DFT results

| formula | symmetry | theory | result | observed |
|---|---|---|---|---|
| B₃₄O₉S₂₈ | #146 | HSE06 | theoretical least direct gap 3.63 eV | - |
| K₈MnGa₇O₁₆(OH)₄ | #1 | HSE06 | theoretical least direct gap 1.88 eV; theoretical band gap with spin-orbit coupling 1.82 eV | - |
| CsFeSiO₄ | #26 | HSE06 | theoretical least direct gap 4.65 eV | - |
| Ca₃Sc₂Si₃O₁₂ | #230 | HSE06 | theoretical least direct gap 6.04 eV | - |
| yttrium vanadium oxide YVO₄ | #14 | HSE06 | theoretical least direct gap 4.96 eV | YVO4 (I41/amd): band gap = 3.8 eV |
| VSeF₂ | #59 | r²SCAN+U+rVV10 | theoretical least direct gap 0.87 eV | - |
| PtP2S6 | C2/m | rev-vdW-DF2 | theoretical least direct gap 1.01 eV | - |
| cesium iron oxide CsFeO₂ | #4 | r2SCAN | theoretical least direct gap 2.31 eV | - |
| K₂Hg(TeO₃)₂ | #2 | HSE06 | theoretical least direct gap 4.21 eV; theoretical band gap with spin-orbit coupling 4.07 eV | - |
| barium lead selenide Ba₃PbSe₄ | #221 | HSE06 | theoretical least direct gap 2.09 eV; theoretical band gap with spin-orbit coupling 0.95 eV | - |
| BaCaB₄C₄ | #125 | HSE06 | theoretical least direct gap 1.17 eV | - |
| lanthanum nickel hafnium oxide La₂NiHfO₆ | #14 | r²SCAN+U+rVV10 | theoretical least direct gap 4.35 eV | - |
| indium gallium sulfide InGaS₃ | #9 | HSE06 | theoretical least direct gap 2.41 eV; theoretical band gap with spin-orbit coupling 2.41 eV | InGaS3 (P61): band gap = 2.73 eV (imaging spectroscopic ellipsometry) |
| Ge₂SiP₄ | #148 | r²SCAN+rVV10 | theoretical least direct gap 0.35 eV | - |
| MgSc3GeN5 | R3m | r2SCAN | theoretical least direct gap 0.38 eV | - |
| BaMnO2 | Imma | HSE06 | theoretical least direct gap 2.10 eV; theoretical band gap with spin-orbit coupling 1.58 eV | - |
| strontium rhodium oxide Sr₂RhO₅ | #14 | HSE06 | theoretical least direct gap 1.61 eV | - |
| niobium vanadium oxide NbV₂O₆ | #1 | r²SCAN+U | theoretical least direct gap 1.12 eV | - |
| Bi₂S₆O₂₁ | #2 | HSE06 | theoretical least direct gap 6.06 eV | - |
| Cu2MnIn2V4O16 | C2/m | r²SCAN+U | theoretical least direct gap 0.78 eV | - |
| AlB₃N₄ | #215 | HSE06 | theoretical least direct gap 4.95 eV | - |
| SrAl2F8 | Cmmm | HSE06 | theoretical least direct gap 9.64 eV | - |
| HfTiO4 | P21/c | r²SCAN+U | theoretical least direct gap 3.61 eV | - |
| Cd₂AlSbSe₂ | #160 | HSE06 | theoretical least direct gap 1.09 eV | - |
| thallium ytterbium zinc chloride TlYbZnCl₇ | #2 | r2SCAN | theoretical least direct gap 0.18 eV | - |
| gold ruthenium fluoride AuRuF₇ | #14 | r²SCAN+rVV10 | theoretical least direct gap 0.91 eV | - |
| NiSi(BO3)2 | R-3 | HSE06 | theoretical least direct gap 5.94 eV; density 4.21 g/cm³; energy above competing phases 70 meV/atom | - |
| BeAs₂O₆ | #5 | HSE06 | theoretical least direct gap 5.30 eV | - |
| scandium osmium oxide ScOsO₄ | #109 | HSE06 | theoretical least direct gap 1.68 eV; density 7.29 g/cm³; energy above competing phases -21 meV/atom | - |
| cesium cobalt iron oxide Cs₃CoFe₃O₈ | #1 | r²SCAN+U | theoretical least direct gap 1.73 eV | - |
| RhNbF8 | P-1 | r²SCAN+rVV10 | theoretical least direct gap 1.70 eV | - |
| ZnScGaZrN₄ | #160 | HSE06 | theoretical least direct gap 3.37 eV; theoretical band gap with spin-orbit coupling 2.33 eV | - |